{"compound": "CsVBr3", "space_group": "P6_3/mmc", "system": "neutral vanadium monovacancy, 30-atom cell", "method": "DFT (r2SCAN)", "remark": "not the ground state", "calculated largest eigenvalue gap in the neighborhood of the Fermi level [eV]": 1.234, "calculated HOMO-LUMO gap [eV]": 0.301}
{"compound": "willemite-II Si3N4", "system": "indium-on-silicon substitution, 16.7% In", "method": "r2SCANh", "calculated largest eigenvalue gap in the neighborhood of the Fermi level [eV]": 3.806, "calculated HOMO-LUMO gap [eV]": 0.000, "net spin magnetisation per cell [Bohr magnetons]": 1, "highest spin moment of any atom [Bohr magnetons]": 0.133, "measured": "undoped Si3N4 (amorphous): band gap 5.0 eV (approximate value)"}
{"compound": "BaScO2I", "space_group": "Cmcm", "system": "neutral barium monovacancy, 30-atom cell", "method": "r2SCAN+rVV10", "calculated largest eigenvalue gap in the neighborhood of the Fermi level [eV]": 2.522, "calculated HOMO-LUMO gap [eV]": 0.860}
{"compound": "SnSi5C6", "space_group": "P3m1", "system": "neutral antisite tin on the silicon sublattice (site 4 of 5), 48-atom cell", "method": "PBE+D3", "calculated largest eigenvalue gap in the neighborhood of the Fermi level [eV]": 0.896, "calculated HOMO-LUMO gap [eV]": 0.896}
{"compound": "ZrSiO4", "space_group": "Imm2", "system": "neutral Si vacancy, 36-atom cell", "method": "r2SCANh", "calculated largest eigenvalue gap in the neighborhood of the Fermi level [eV]": 4.115, "calculated HOMO-LUMO gap [eV]": 4.115, "measured": "undoped ZrSiO4 (body-centred tetragonal, I41/amd): band gap 6.5 eV (approximate)"}
{"compound": "sulvanite-type Cu3TaS4", "space_group": "P-43m", "method": "DFT (r2SCAN)", "calculated largest eigenvalue gap in the neighborhood of the Fermi level [eV]": 2.103, "calculated HOMO-LUMO gap [eV]": 2.103, "measured": "optical gap 2.7 eV (at an unstated temperature, by optical absorption)"}
{"compound": "MgZrN2", "space_group": "R-3m", "method": "rSCAN", "calculated largest eigenvalue gap in the neighborhood of the Fermi level [eV]": 1.464, "calculated HOMO-LUMO gap [eV]": 1.464}
{"compound": "ordered Sn0.125Ge0.125Si0.75O2", "space_group": "C2", "system": "neutral oxygen monovacancy (site 4 of 8), 24-atom cell", "method": "DFT (LDA)", "calculated largest eigenvalue gap in the neighborhood of the Fermi level [eV]": 4.449, "calculated HOMO-LUMO gap [eV]": 4.449}
{"compound": "GeSi5N8", "space_group": "Pm", "system": "neutral Li interstitial, 28-atom cell", "method": "vdW-DF-cx", "calculated largest eigenvalue gap in the neighborhood of the Fermi level [eV]": 3.981, "calculated HOMO-LUMO gap [eV]": 0.000}
{"compound": "O3-type NaCrS2", "system": "iodine-on-sulfur substitution, 1 in 14", "method": "DFT (PBEsol)", "calculated largest eigenvalue gap in the neighborhood of the Fermi level [eV]": 0.820, "calculated HOMO-LUMO gap [eV]": 0.000}
{"compound": "ordered W0.25Mo0.75S0.75Se1.25", "space_group": "P3m1", "method": "PBE+D3(BJ)", "calculated largest eigenvalue gap in the neighborhood of the Fermi level [eV]": 0.266, "calculated HOMO-LUMO gap [eV]": 0.266}
{"compound": "Al2PAs", "space_group": "P3m1", "method": "DFT (PBEsol)", "calculated largest eigenvalue gap in the neighborhood of the Fermi level [eV]": 1.539, "calculated HOMO-LUMO gap [eV]": 1.539}